Calculated properties

hexagonal YAgAl (P-6m2, no. 187)
functional: OFR2
remark: doubtful: it includes the strain energy of another functional's geometry
formation energy from the elements: -0.4 eV atom⁻¹

monoclinic Ga6Te2Se3S (Cm, no. 8)
functional: PET-OMAD-S+D3(BJ) (machine-learned potential)
formation energy from the elements: -0.4 eV atom⁻¹

hexagonal Ru5Ir (P-62m, no. 189)
functional: SCAN+rVV10
remark: doubtful: it includes the strain energy of another functional's geometry
formation energy from the elements: -0.1 eV atom⁻¹

HgZnSeTe (Pmn21)
functional: TM
remark: doubtful: it includes the strain energy of another functional's geometry
formation energy from the elements: -0.3 eV atom⁻¹

V2Mo2Al3 (R-3m)
functional: SCAN+rVV10
remark: doubtful: it includes the strain energy of another functional's geometry
formation energy from the elements: -0.3 eV atom⁻¹

Ca2Mg3La (P4/mmm)
functional: MS-PBEl
remark: doubtful: it includes the strain energy of another functional's geometry
formation energy from the elements: -0.1 eV atom⁻¹

monoclinic ZnAs2
functional: optB88-vdW
remark: doubtful: it includes the strain energy of another functional's geometry
formation energy from the elements: -0.1 eV atom⁻¹
expt.: formation enthalpy = -73.61 kJ/mol (emf of a molten-salt cell)

rhombohedral Ga4AlP3As2 (R3m, no. 160)
functional: r2SCAN meta-GGA
formation energy from the elements: -0.5 eV atom⁻¹

tetragonal TiNb (P4/mmm, no. 123)
functional: r²SCAN+SOC
formation energy from the elements: 0.1 eV atom⁻¹

tetragonal Al3AsSb2 (I-4m2, no. 119)
functional: r²SCAN+rVV10
formation energy from the elements: -0.3 eV atom⁻¹

monoclinic Ca2La2AlGaS8 (Pm, no. 6)
functional: r2SCAN meta-GGA
formation energy from the elements: -1.9 eV atom⁻¹

tetragonal In8Se (I4/mmm, no. 139)
functional: HSE06 hybrid DFT
remark: doubtful: it includes the strain energy of another functional's geometry
formation energy from the elements: 0.0 eV atom⁻¹

orthorhombic ScAuSnS2Se (Cmcm, no. 63)
functional: DFT (PBEsol)
formation energy from the elements: -0.9 eV atom⁻¹

tetragonal Li2CdSiTe4 (I-42m, no. 121)
functional: HSE06 hybrid DFT
formation energy from the elements: -0.6 eV atom⁻¹

trigonal HfTi2Mn8Zn (P3m1, no. 156)
functional: DFT-LDA
remark: doubtful: it includes the strain energy of another functional's geometry
formation energy from the elements: -0.2 eV atom⁻¹

tetragonal Ca4GeS5 (I4, no. 79)
functional: HSE06 hybrid DFT
formation energy from the elements: -1.9 eV atom⁻¹

PtPd2In (P4/mmm)
functional: PET-OMat-S (machine-learned potential)
formation energy from the elements: -0.4 eV atom⁻¹

rhombohedral ZnGeN2 (R3m, no. 160)
functional: PET-MAD-S 1.6 (machine-learned potential)
formation energy from the elements: -0.2 eV atom⁻¹

cubic Ti4Ni3Ag5Al4 (P-43m, no. 215)
functional: r2SCAN meta-GGA
formation energy from the elements: -0.2 eV atom⁻¹

Ti4CoAg (P4/mmm)
functional: r²SCAN+rVV10
remark: doubtful: it includes the strain energy of another functional's geometry
formation energy from the elements: -0.2 eV atom⁻¹

orthorhombic NbCoTe2 (Cmce, no. 64), freestanding sheet, 1L
functional: DFT (PBEsol)
remark: doubtful: it includes the strain energy of another functional's geometry
formation energy from the elements: -0.3 eV atom⁻¹

orthorhombic La2YIrO7 (Ama2, no. 40)
functional: r2SCAN meta-GGA
formation energy from the elements: -2.9 eV atom⁻¹

rhombohedral ZrTiPt2Si2 (R3m, no. 160)
functional: BEEF-vdW
remark: doubtful: it includes the strain energy of another functional's geometry
formation energy from the elements: -0.9 eV atom⁻¹

monoclinic Hf4Se7S (Pm, no. 6)
functional: r²SCAN+D3(BJ)
formation energy from the elements: -1.6 eV atom⁻¹